GaSe, sheet, +2.25% biaxial strain in its plane
functional: DFT (r2SCAN)
remark: without LO-TO splitting
highest-frequency Γ mode without LO–TO splitting: 300 1/cm

ordered MoSe0.5Te1.5 (space group P3m1, No. 156)
functional: rVV10
remark: without LO-TO splitting
highest-frequency Γ mode without LO–TO splitting: 295 1/cm

ordered InTe0.5S0.5 (space group Fmmm, No. 69)
functional: PET-MAD-S 1.6 (machine-learned potential)
remark: without LO-TO splitting
highest-frequency Γ mode without LO–TO splitting: 309 1/cm

ordered Sn0.5Ge0.5O2 (space group I-4m2, No. 119), uniaxially strained by +2.4% along [001], zero transverse strain
functional: PET-OMAD-S (machine-learned potential)
remark: without LO-TO splitting
highest-frequency Γ mode without LO–TO splitting: 766 1/cm

BiSbTe3 (space group R3m, No. 160)
functional: PBE+D3(BJ)
remark: without LO-TO splitting
highest-frequency Γ mode without LO–TO splitting: 159 1/cm
experiment: BiSbTe3 (alloy, R-3m): highest zone-centre phonon 155.5 cm⁻¹ (Raman)

NaCl-type lanthanum monoxide
functional: DFT (PBE)
remark: without LO-TO splitting
highest-frequency Γ mode without LO–TO splitting: 325 1/cm

NbO6PbSr2 (space group I4/m, No. 87)
functional: MACE-MPA-0 (machine-learned potential)
remark: without LO-TO splitting
highest-frequency Γ mode without LO–TO splitting: 696 1/cm

Ca3Al (space group Fm-3m)
functional: DFT (LDA)
remark: without LO-TO splitting
highest-frequency Γ mode without LO–TO splitting: 201 1/cm

VMn2Tl (space group Fm-3m)
functional: MACE-MPA-0 (machine-learned potential)
remark: without LO-TO splitting
highest-frequency Γ mode without LO–TO splitting: 191 1/cm

Al2CoNi (space group Imm2, No. 44)
functional: EAM (force field)
remark: without LO-TO splitting
highest-frequency Γ mode without LO–TO splitting: 330 1/cm

Ba2BiO6Ta (space group I4/m, No. 87), uniaxially strained by +2.4% along [001], zero transverse strain
functional: PET-OMAD-S (machine-learned potential)
remark: without LO-TO splitting
highest-frequency Γ mode without LO–TO splitting: 727 1/cm

SnSi3 (space group Fmm2), +5.4% shear strain between [100] and [001]
functional: GFN1-xTB (tight binding)
remark: without LO-TO splitting
highest-frequency Γ mode without LO–TO splitting: 473 1/cm

rock-salt ZrN (space group Fm-3m)
functional: DFT (PBE)
remark: without LO-TO splitting
highest-frequency Γ mode without LO–TO splitting: 478 1/cm

Al2GaInO6 (space group R3, No. 146)
functional: MACE-MPA-0+D3(BJ) (machine-learned potential)
remark: without LO-TO splitting
highest-frequency Γ mode without LO–TO splitting: 686 1/cm

AgAlTe2 (silver aluminum telluride) (space group Pm, No. 6)
functional: PET-OMat-S (machine-learned potential)
remark: without LO-TO splitting
highest-frequency Γ mode without LO–TO splitting: 332 1/cm

As2Cu3I2Ta (space group Cmm2, No. 35), 1.5 GPa
functional: PET-MAD-S 1.6 (machine-learned potential)
remark: without LO-TO splitting
highest-frequency Γ mode without LO–TO splitting: 284 1/cm